DFT results

We ran DFT (PBEsol) on tetragonal VIrSn4 (#140) and found that its max. atomic moment is 2.34 Bohr magnetons, its μ_0M is 0.27 T, its unsigned degree of spin polarisation at E_F is 20 % and its E(lowest non-FM order) − E(FM) is 22 meV per magnetic atom. We ran r2SCAN+rVV10 on hexagonal MnS (#194) and found that its max. atomic moment is 4.21 Bohr magnetons, its μ_0M is 0.00 T and its E(lowest non-FM order) − E(FM) is -236 meV per magnetic atom. When MnS (α, Fm-3m) is measured, the ordered moment is 5 μB (for Mn, low temperature, neutron diffraction). When olivine-type LiCoPO4 is calculated with r2SCAN+U, the max. atomic moment is 2.62 Bohr magnetons, the μ_0M is 0.00 T and the E(lowest non-FM order) − E(FM) is -9 meV per magnetic atom. In the lab, it shows an ordered moment of 3.54 μB (olivine, orthorhombic, single crystal, for Co, 2 K, single-crystal neutron diffraction) and a saturation moment per atom of 0.5143 μB (olivine, orthorhombic, along b, pulsed-field magnetization). We ran r2SCAN+rVV10 on monoclinic Gd2SnS2I4 (#12) and found that its max. atomic moment is 6.96 Bohr magnetons, its μ_0M is 0.00 T and its E(lowest non-FM order) − E(FM) is -1.2 meV per magnetic atom. We ran r2SCAN+U on rhombohedral La2ZnCoO6 (#148) and found that its max. atomic moment is 1.07 Bohr magnetons, its μ_0M is 0.00 T and its E(lowest non-FM order) − E(FM) is -3 meV per magnetic atom. We ran r2SCAN meta-GGA on orthorhombic Na2NiP (#63) (remark: the magnetic order is undecided) and found that its max. atomic moment is 0.53 Bohr magnetons, its μ_0M is 0.12 T, its unsigned degree of spin polarisation at E_F is 65 % and its E(lowest non-FM order) − E(FM) is 0.9 meV per magnetic atom. We ran r2SCAN meta-GGA on LiTiIn2 (P4/mmm) (remark: the magnetic order is undecided) and found that its max. atomic moment is 0.37 Bohr magnetons, its μ_0M is 0.07 T, its unsigned degree of spin polarisation at E_F is 35 % and its E(lowest non-FM order) − E(FM) is 1 meV per magnetic atom. We ran r2SCAN+rVV10 on cubic Th2SnTe (#225) and found that its max. atomic moment is 0.34 Bohr magnetons, its μ_0M is 0.14 T, its unsigned degree of spin polarisation at E_F is 5 % and its E(lowest non-FM order) − E(FM) is 9 meV per magnetic atom. We ran r2SCAN meta-GGA on tetragonal Nb4CoGe (#97) and found that its max. atomic moment is 1.04 Bohr magnetons, its μ_0M is 0.00 T, its unsigned degree of spin polarisation at E_F is 0.0 % and its E(lowest non-FM order) − E(FM) is -45.5 meV per magnetic atom. When monoclinic Li2CoO3 (#15) is calculated with r2SCAN+U, the max. atomic moment is 0.95 Bohr magnetons, the μ_0M is 0.00 T and the E(lowest non-FM order) − E(FM) is -6 meV per magnetic atom. We ran r2SCAN meta-GGA on cubic ZrNb (#221) and found that its max. atomic moment is 0.95 Bohr magnetons, its μ_0M is 0.00 T, its unsigned degree of spin polarisation at E_F is 0.0 % and its E(lowest non-FM order) − E(FM) is -20 meV per magnetic atom. When orthorhombic Li2NiF4 (#74) is calculated with r2SCAN+U, the max. atomic moment is 1.74 Bohr magnetons, the μ_0M is 0.00 T and the E(lowest non-FM order) − E(FM) is -1 meV per magnetic atom.